Simulation summary

Within r2SCAN meta-GGA, cubic Ni (nickel) (#223) is found to have a maximum on-site magnetic moment of 0.80 μB, a magnetisation μ_0M of 0.77 T, an absolute spin polarisation at the Fermi level of 87 % and a FM stabilisation energy against the most favourable competing order of 16 meV per magnetic atom. Experiment gives Ni (Fm-3m) a saturation magnetisation of 0.616 T. Experiment gives Ni (fcc, Fm-3m) an ordered moment of 0.6 μB (for Ni, 0 K, neutron diffraction).

Within r2SCAN meta-GGA, cubic LiNi₂Al (#225) is found to have a net spin moment of 0.08 μ_B/atom.

Within r²SCAN+rVV10, the (10-2) surface plane of monoclinic ZnBe₄Se₄S (#4) is found to have a surface energy of 0.65 J m-2.

Within r²SCAN+rVV10, hexagonal Ba₃Sr₃Bi₂N₂ (#194) is found to have a cell volume per atom of 30.7 Å3/atom.

Within r²SCAN+rVV10, orthorhombic Li₄TiO₄ (lithium orthotitanate) (#63) is found to have a crystallographic density D_x of 2.64 g/cm³, an energy relative to competing phases of 4 meV per atom and an E_coh of 5.14 eV/atom.

monoclinic Pt₈Ag₁₄F (#10) was studied in DFT (PBEsol), where its cell volume per atom equals 15.8 Å3/atom.

Within HSE06 hybrid DFT, Ge3Mo2O12 (P2/m) is found to have a calculated min. direct gap of 2.61 eV and a calculated E_g (with SOC) of 2.61 eV.

Within r2SCAN meta-GGA, the (10-11) surface of hexagonal WSi2 (P6222) (remark: may be polar) is found to have a surface energy of 2.02 J m-2.

Within r²SCAN+rVV10, tetragonal ThOs₂P₂ (#129) (elements: metals) is found to have a formation energy E_f of the most favorable swap defect between two different elements of 6.12 eV.

hexagonal Mn₂GeC (#194) was studied in r2SCAN meta-GGA, where its calculated energy band gap equals 0.00 eV.

Within r2SCAN meta-GGA, the (011) surface plane of orthorhombic BaSr₃Cu₁₂O₁₆ (#71) is found to have a surface energy of 0.97 J m-2.

Within r2SCAN meta-GGA, monoclinic Mg₁₁V₁₀O₂₁ (#12) is found to have a maximum on-site magnetic moment of 2.13 μB, a magnetisation μ_0M of 0.00 T and a FM stabilisation energy against the most favourable competing order of -285 meV per magnetic atom.

Within r2SCAN meta-GGA, Hf3Si2 (P4/mbm) is found to have a crystallographic density D_x of 10.96 g/cm³, an energy relative to competing phases of -21 meV per atom, an E_coh of 6.53 eV/atom and a N(E_F) of 0.64 per eV per atom. Experimentally, it has a density of 10.92 g/cm³ (U3Si2 type).

Within r²SCAN+rVV10, triclinic Ba₄Sr₁₂LaAsS₁₆ (#2) is found to have an energy relative to competing phases of 32 meV per atom and an E_coh of 5.02 eV/atom.

TaW2N3 (P3121) was studied in r2SCAN meta-GGA, where its crystallographic density D_x equals 13.80 g/cm³, its energy relative to competing phases equals 129 meV per atom, its E_coh equals 7.03 eV/atom and its N(E_F) equals 0.10 per eV per atom.

SrY2Te4 (R-3m) was studied in r²SCAN+rVV10, where its compression modulus equals 28 GPa.

monoclinic V₅O₁₂ (#5) was studied in r²SCAN+U, where its cell volume per atom equals 15.2 Å3/atom.

orthorhombic PbTiO₄ (#29) was studied in r²SCAN+rVV10, where its cell volume per atom equals 11.7 Å3/atom.

Within r²SCAN+rVV10, tetragonal ordered In₀.₈Ga₀.₂As (#82) is found to have a crystallographic density D_x of 5.57 g/cm³, an energy relative to competing phases of 3 meV per atom and an E_coh of 3.26 eV/atom.

The H interstitial in rhombohedral Co₂Be₃ (#166) was studied in r2SCAN meta-GGA (remark: in a cell of 30 atoms), where its E_b of one added H atom equals -0.28 eV and its effective volume of one added hydrogen atom equals 3.7 Å3.

cubic TlLa₃O₆ (#206) was studied in r2SCAN meta-GGA, where its formation energy equals -2.91 eV/atom.

The (101) surface plane of tetragonal ZrPt₈Be₄ (#139) was studied in r2SCAN meta-GGA, where its surface energy equals 1.73 J m-2.

hexagonal PtGe (platinum monogermanide) (#194) was studied in revTPSS, where its cell volume per atom equals 16.9 Å3/atom. In the lab, PtGe (Pnma) shows a volume of 16.14 Å³/atom (diffraction).

The (110) surface plane of cubic Co₃Al₄ (#230) (slab: large) was studied in r2SCAN meta-GGA, where its meta-GGA (r2SCAN) adsorption energy for *C equals 1.61 eV, its meta-GGA (r2SCAN) adsorption energy for *O equals -1.49 eV and its E_ads(C) − E_ads(O) (r2SCAN) equals 3.10 eV.